monoclinic GeN2OSi in Cm; GGA-PBE; volume 13.2 Å³ per atom
rhombohedral F3In in R-3c, 4 GPa; LDA; volume 12.4 Å³ per atom [experiment: F3In (R-3c) at ambient pressure: volume = 15.19 Å³/atom (diffraction)]
rhombohedral CdCoSe2 in R3m; PET-OMat-S (machine-learned potential); volume 25.3 Å³ per atom
rhombohedral Sb in R-3m; GGA-PBE; volume 31.8 Å³ per atom [experiment: volume = 29.99 Å³/atom (78 K, diffraction)]
trigonal GaInN2 in P3m1, biaxial ε∥ = +0.75%, (0001) plane; PET-OMAD-S (machine-learned potential); volume 13.6 Å³ per atom
TiPtSi in Pnma, +1.6% biaxial strain in the (001) plane; r²SCAN; volume 15.1 Å³ per atom
orthorhombic SSeSn2 in Pmm2, uniaxial strain ε = -0.75% along [001]; GGA-PBE; volume 26.8 Å³ per atom
hexagonal-diamond Ge in P6_3/mmc, biaxial ε∥ = +2.4%, (0001) plane; GGA-PBE; volume 25.1 Å³ per atom [experiment: unstrained Ge (Fd-3m): volume = 22.64 Å³/atom (298 K, diffraction)]
monoclinic BrClK2 in Cm; GGA-PBEsol; volume 32.8 Å³ per atom
hexagonal As2W in P6_3/mmc; GGA-PBE; volume 19.7 Å³ per atom
tetragonal Ag3Cu3Sn2 in P4mm; GGA-PBE; volume 17.4 Å³ per atom
L10 PtZn in P4/mmm; PET-OMat-S (machine-learned potential); volume 14.6 Å³ per atom [experiment: volume = 14.40 Å³/atom (diffraction)]
tetragonal MgO2Sn in P4mm, 2 GPa; PBE+D3(BJ); volume 15.9 Å³ per atom
cubic Br6Cs2Se in Fm-3m; PBE+D3; volume 36.8 Å³ per atom
trigonal CHfN2Ti2 in P3m1, biaxial ε∥ = -1%, (0001) plane; vdW-DF2; volume 11.1 Å³ per atom
TaNbO5 in P21/m, at 8 GPa; PET-OMAD-S (machine-learned potential); volume 13.3 Å³ per atom
NiAs-type MoN in P6_3/mmc, 5 GPa; r2SCAN+rVV10; volume 9.8 Å³ per atom [experiment: MoN (P63mc) at ambient pressure: volume = 10.01 Å³/atom (diffraction)]
SnGeSSe in P3m1; SevenNet-l3i5 (machine-learned potential); volume 26.5 Å³ per atom
ZnGeSi2N4 in I-4, -3% uniaxial strain along [001]; MACE-MPA-0 (machine-learned potential); volume 11.5 Å³ per atom
trigonal C2Na2Pd in P-3m1; LDA; volume 17.0 Å³ per atom
monoclinic Hf2Mo3N8Ti3 in Pm, 5 GPa; GGA-PBE; volume 10.3 Å³ per atom
hexagonal MoSeTe in P-6m2, biaxial ε∥ = +1%, (0001) plane; LDA; volume 21.7 Å³ per atom
orthorhombic Cd5SSe4 in Immm; r²SCAN; volume 22.5 Å³ per atom
trigonal AlIn3Sb4 in P3m1; GGA-PBEsol; volume 33.2 Å³ per atom
rhombohedral Fe6Ta7 in R-3m, biaxial ε∥ = +1.6%, (0001) plane; GGA-PBEsol; volume 14.3 Å³ per atom
alpha-Zr in P6_3/mmc; EAM (force field); volume 23.4 Å³ per atom [experiment: volume = 23.28 Å³/atom (diffraction)]
hexagonal AsIZn2 in P-6m2, 0.5 GPa; revPBE; volume 23.7 Å³ per atom
orthorhombic N2NbTa in Imm2; PW91; volume 10.9 Å³ per atom
InGaSb2 in P3m1; GGA-PBEsol; volume 31.6 Å³ per atom
TeZn; LDA+U; volume 26.7 Å³ per atom [experiment: volume = 28.08 Å³/atom (diffraction)]
hexagonal Ga2Se3 in P6_122, 4.5 GPa; GGA-PBEsol; volume 22.2 Å³ per atom [experiment: Ga2Se3 (Cc) at ambient pressure: volume = 24.56 Å³/atom (diffraction)]
In5Ga3Te8 in C2; PET-OMAD-S (machine-learned potential); volume 29.4 Å³ per atom